At the DFT-r2SCAN level, Co3NiSi4 in R3, #146 shows a volume of 10.6 Å³/atom.
According to PET-OMAD-S (machine-learned potential), CN in Pnnm, #58 (+0.5% biaxial strain in the (010) plane) has a volume of 6.2 Å³/atom.
At the OFR2 level, Hf2NbMo3 in R-3m, #166 shows a volume of 18.0 Å³/atom.
According to DFT-PBEsol, Mo2Al2C in P63/mmc, #194 has a volume of 14.3 Å³/atom.
At the DFT-PBEsol level, ilmenite cadmium metastannate (+1.5% uniaxial strain along [11-20]) shows a volume of 13.0 Å³/atom.
When unstrained MgAgSb (I-4c2) is measured, the volume is 22.27 Å³/atom (diffraction). At the CHGNet 0.3.0 (machine-learned potential) level, β-magnesium silver antimonide in P4/nmm, #129 (+2.25% biaxial strain in the (100) plane) shows a volume of 23.2 Å³/atom.
At the DFT-PBEsol level, Ga5PAs4 in I-4m2, #119 shows a volume of 22.1 Å³/atom.
At the r2SCAN+D3(BJ)-ATM level, InNbS4 in P2/c, #13 shows a volume of 21.4 Å³/atom.
At the DFT-r2SCAN level, Sc3PdNi2 in P4/mmm, #123 shows a volume of 16.3 Å³/atom.
At the DFT-PBEsol level, Pt2In in P-1, #2 shows a volume of 16.4 Å³/atom.
According to DFT-HSE06, Ti2ZnNi3Al2 in P-4m2, #115 has a volume of 13.0 Å³/atom.
According to rigid-ion Morse (force field), Mg3ZnO4 in P4/mmm has a volume of 9.4 Å³/atom.
At the PET-OMAD-S (machine-learned potential) level, Cd2HgZnTe4 in P-4m2, #115 shows a volume of 32.7 Å³/atom.
At the r2SCAN+SOC level, Cu2TlAlSe4 in I-4 shows a volume of 23.5 Å³/atom.
According to SevenNet-0 (machine-learned potential), LuNi4In in F-43m, #216 has a volume of 14.2 Å³/atom.
According to mBEEF, Cs2Ca2AsSb in P4mm, #99 has a volume of 41.4 Å³/atom.
According to DFT-PBEsol, LiTaRuGe in F-43m, #216 has a volume of 13.8 Å³/atom.
At the DFT-HSE06 level, Sr2InO4 in I4/mmm, #139 shows a volume of 15.3 Å³/atom.
According to DFT-PBEsol, TiTaAl in P63/mmc, #194 has a volume of 16.3 Å³/atom.
According to DFT-r2SCAN, HfSi4C3Ge2 in Cm has a volume of 14.7 Å³/atom.
At the HSEsol+SOC level, InSnSb in P3m1 (+0.75% uniaxial strain along [0001]) shows a volume of 28.3 Å³/atom.
At the DFT-PBEsol level, ZrC2 in P6/mmm, #191 shows a volume of 9.4 Å³/atom.
According to DFT-r2SCAN, MoW3N2 in Pmm2, #25 has a volume of 12.0 Å³/atom.
According to SCAN, L21 TaCo2Al has a volume of 12.8 Å³/atom.